DFT results

According to r2SCAN, LaNi (R-3m) has a mean atomic volume of 26 Å^3/atom.
At the PBEsol level, Be2ZnHgS4 (P-42m) (+1% biaxial strain in the (001) plane) (remark: without LO-TO splitting) shows a highest Γ-point phonon frequency of 530 cm⁻¹.
According to PBEsol, HfSTe (P-6m2) (remark: doubtful: it includes the strain energy of another functional's geometry) has a ΔEf of -1.0 eV/atom.
At the PET-OMat-S (machine-learned potential) level, La2Ag5PtAl4 (Cmmm) shows a compression modulus of 83 GPa.
According to HSE06, Pb3GeS4 (Amm2) (lattice parameters set to Pb3SnS4 values) has a calculated VBM–CBM gap of 1.7 eV.
According to PBEsol, HfTi2Pt4Bi4 (I-42m) has a ΔEf of -0.5 eV/atom.
At the LDA+SOC level, lead scandium niobate (P4/mmm) (remark: doubtful) shows a conduction-band effective mass of 0.43 m₀.
At the SevenNet-l3i5 (machine-learned potential) level, Sc2TiPt3 (Immm) shows a Voigt–Reuss–Hill shear modulus of 28.90 GPa, a Young's modulus E in the Hill approximation of 81.67 GPa, a ν (Hill average) of 0.413, an aggregate compressional wave velocity VP of 4.197 km/s, a shear sound speed (polycrystalline) of 1.617 km/s and an elastic-constant Debye temperature TD of 207.9 K.
At the r2SCAN level, Nb4Pd (C2/m) shows an average DOS within approximately ±0.2 eV of the Fermi level of 0.858 states/eV per atom.
According to PET-OMat-S (machine-learned potential), Mn2FeSn (F-43m) has an aggregate compressional wave velocity VP of 4.625 km/s, a shear sound speed (polycrystalline) of 2.490 km/s and an elastic-constant Debye temperature TD of 347.2 K.
At the LDA level, stannous oxide (Pca2_1) (P = 2 GPa) shows a mean atomic volume of 17 Å^3/atom. Experimentally, SnO (P4/nmm) at ambient pressure has a volume of 17.46 Å³/atom (diffraction).
At the AM05 level, Pt2CuIn (I4/mmm) shows a ΔEf of -0.4 eV/atom.
At the SevenNet-0 (machine-learned potential) level, TiRh2Ge (I4/mmm) shows a mean atomic volume of 15 Å^3/atom.
At the PBEsol level, Lu2OSeF2 (R-3m) (+2% biaxial strain in the (11-20) plane, other dimensions held) shows a frequency of the lowest Γ-point optical mode (negative values denote imaginary frequencies) of 46.97 cm⁻¹, an average high-frequency dielectric constant of 5.086 and a long-wavelength index of refraction (isotropic average) of 2.255.
According to Stillinger-Weber (force field), Cd6Te5Se (Cm) has a mean atomic volume of 33 Å^3/atom.
According to PBEsol, Nb5W (Cmmm) has an average DOS within approximately ±0.4 eV of the Fermi level of 1.194 states/eV per atom.
At the HSE06 level, CaPbSO6 (P312) shows a ΔEf of -1.3 eV/atom.
According to PBEsol, NbNiB (P-62m) has a frequency of the lowest Γ-point optical mode (negative values denote imaginary frequencies) of 160.5 cm⁻¹.
At the PET-OMat-S (machine-learned potential) level, Ni2AgAl3 (P4/mmm) (remark: without LO-TO splitting) shows a highest Γ-point phonon frequency of 337 cm⁻¹.
At the PBEsol level, Ge4SSeTe2 (R3m) (-1.5% (0001) biaxial strain) shows a frequency of the lowest Γ-point optical mode (negative values denote imaginary frequencies) of 54.11 cm⁻¹.
At the LDA level, In2AlBP4 (Amm2) shows a mean atomic volume of 20 Å^3/atom.
According to PBEsol, GaAl3N3As (P3m1) (-2.4% (0001) biaxial strain) has a mean atomic volume of 13 Å^3/atom.
At the LDA level, W2Rh (Fd-3m) shows a frequency of the lowest Γ-point optical mode (negative values denote imaginary frequencies) of 36.35 cm⁻¹.
At the HSE06 level, indium(III) arsenide (I4/m) shows a mean atomic volume of 23 Å^3/atom. Experimentally, InAs (F-43m) has a volume of 27.79 Å³/atom (diffraction).